Simulation summary

When BaMn3O4 (Cmmm) (on the lattice of BaCu3O4) is calculated with EV93, the density of states within about 0.2 eV of the Fermi level is 0.381 states/eV per atom, the spin polarisation near the Fermi level is -45.05 % and the largest spin moment on one atom is 3.570 μB.
We ran r²SCAN on calcium nickel nitride (P4/mmm) and found that its calculated band gap is 0.00 eV.
We ran PET-MAD-S 1.6 (machine-learned potential) on K3CuS2 (I4_1/amd) and found that its shear modulus (Hill average) is 7.90 GPa, its Young's modulus (Hill average) is 20.94 GPa, its Poisson's ratio (Hill average) is 0.324, its longitudinal speed of sound in a polycrystal is 3.577 km/s, its transverse speed of sound in a polycrystal is 1.824 km/s and its elastic Debye temperature is 199.1 K.
When Ca3SO6 (R-3) is calculated with HSE06, the calculated band gap is 6.18 eV.
When TaNbN2 (Imm2) is calculated with LDA, the hole mass (harmonic mean over directions) is 0.162 m_e.
We ran r²SCAN on Ta2TiCo9 (R3m) and found that its density is 11.30 g/cm³, its mean distance to the nearest neighbour is 2.456 Å, its lattice constant a is 5.088 Å, its lattice constant c is 18.49 Å and its mean distance from the Ti site to its 12 nearest neighbours is 2.545 Å.
When VNi (R-3m) is calculated with PBEsol, the density of states within about 0.2 eV of the Fermi level is 1.036 states/eV per atom, the mean Fermi velocity is 3.676 10⁵ m/s and the energy relative to the CsCl type structure is -49.93 meV/atom.
When InCrGaF6 (C2) is calculated with PBEsol, the formation energy is -2.22 eV per atom.
When IrCr2SbO8 (Cmmm) is calculated with PBEsol, the density of states within about 0.4 eV of the Fermi level is 0.273 states/eV per atom, the spin polarisation near the Fermi level is 78.37 % and the largest spin moment on one atom is 2.309 μB.
When manganese tetraboride (Immm) ((001)-plane biaxial strain: +0.5%) is calculated with r²SCAN, the density of states within about 0.2 eV of the Fermi level is 0.099 states/eV per atom, the spin polarisation near the Fermi level is -21.49 % and the largest spin moment on one atom is 0.716 μB.
We ran PET-OMat-S+D3(BJ) (machine-learned potential) on Hf3ZrS7Se (P3m1) (remark: without LO-TO splitting) and found that its highest zone-center phonon frequency is 347 cm⁻¹.
When Pb2Cd3SeTe4 (I4mm) (at 1.5 GPa) is calculated with SOGGA11, the volume is 28.4 Å³ per atom.
When CdMgS2 (I-42d) (on the lattice of PbMgS2) is calculated with SCAN+rVV10, the mean electron effective mass is 0.21 electron masses.
When SnGe2SiO8 (Cmmm) (under uniaxial strain of -0.8% in the [010] direction) is calculated with r²SCAN, the volume is 9.5 Å³ per atom.
We ran PBEsol on Pd5CuCd4 (P4/mmm) (remark: doubtful) and found that its density of states within about 0.2 eV of the Fermi level is 0.267 states/eV per atom.
We ran r²SCAN on Ca2CdZnSe4 (Amm2) and found that its density is 3.932 g/cm³ and its mean distance to the nearest neighbour is 2.615 Å.
When In2AlPAs2 (P3m1) is calculated with PET-OMat-S+D3(BJ) (machine-learned potential), the elastic constant C44 is 26.31 GPa, the Poisson's ratio (Hill average) is 0.296, the Vickers hardness (empirical estimate) is 4.481 GPa, the longitudinal speed of sound in a polycrystal is 4.649 km/s, the transverse speed of sound in a polycrystal is 2.502 km/s and the elastic Debye temperature is 282.4 K.
When GeSi7 (R-3m) ((0001)-plane biaxial strain: +1.6%) is calculated with GFN1-xTB (tight binding), the density of states within about 0.2 eV of the Fermi level is 0.711 states/eV per atom, the energy relative to the unstrained cell is 6.893 meV/atom and the mean in-plane stress, positive in tension is 2.869 GPa.
We ran r²SCAN on K2SiAsP (Ima2) (-2.4% uniaxial strain along [001]) and found that its volume is 28.0 Å³ per atom.
We ran SevenNet-l3i5+D3(BJ) (machine-learned potential) on Sr3Bi2S4Te2 (R-3m) and found that its shear modulus (Hill average) is 21.44 GPa, its Young's modulus (Hill average) is 55.17 GPa, its elastic constant C11 is 73.92 GPa, its elastic constant C12 is 27.68 GPa, its elastic constant C13 is 31.82 GPa and its elastic constant C33 is 58.94 GPa.
When Hg4S3Te (Pm) is calculated with Stillinger-Weber (force field) (remark: without LO-TO splitting), the highest zone-center phonon frequency is 344 cm⁻¹.
When SbAlO3 (R3m) is calculated with SevenNet-0+D3(BJ) (machine-learned potential), the volume is 11.2 Å³ per atom.
We ran r²SCAN on B4P3As (R3m) (remark: without LO-TO splitting) and found that its highest zone-center phonon frequency is 807 cm⁻¹.
When cobalt distannide (I4/mcm) is calculated with revTPSS, the density of states within about 0.2 eV of the Fermi level is 0.485 states/eV per atom.
We ran AM05 on AlB2-type yttrium disilicide and found that its calculated band gap is 0.00 eV. When YSi2 (phase not stated) is measured, the band gap is 0 eV (metallic, no gap).
We ran BLYP on Mg3La3IrPd2 (P-62m) (remark: doubtful: it includes the strain energy of another functional's geometry) and found that its formation energy is -0.78 eV per atom.
We ran r²SCAN on NaScAs2O7 (C2) and found that its calculated band gap is 4.47 eV.
When Ti2S (P6_3/mmc) is calculated with PBEsol+DMFT, the calculated band gap is 0.00 eV. In experiments on Ti2S (Pnnm), the band gap is 0 eV (metallic, no gap).
We ran r²SCAN on Li2InGaSe2Te2 (P1) and found that its energy relative to the C2 order is 42.65 meV/atom.
We ran HSE06 on Mg2ZrPbO6 (R3) and found that its formation energy is -2.45 eV per atom.
When TaV2Ge2 (P4/mbm) (-1% uniaxial strain along [100]) is calculated with LAK, the density of states within about 0.2 eV of the Fermi level is 0.644 states/eV per atom, the energy relative to the unstrained cell is -1.975 meV/atom and the uniaxial stress, positive in tension is 0.399 GPa.
We ran r2SCAN+D3(BJ) on C20H18 (C2) (at 1.5 GPa) and found that its lattice constant a is 11.54 Å, its lattice constant b is 4.089 Å, its lattice constant c is 13.54 Å, its density is 1.430 g/cm³, its mean distance to the nearest neighbour is 1.115 Å and its shortest distance from C to its first shell of neighbours is 1.081 Å. Experimentally, C20H18 (C2) has a = 12.057, b = 4.742, c = 13.08 Å (single crystal, 130 K, single-crystal X-ray diffraction, on the paper's own axes).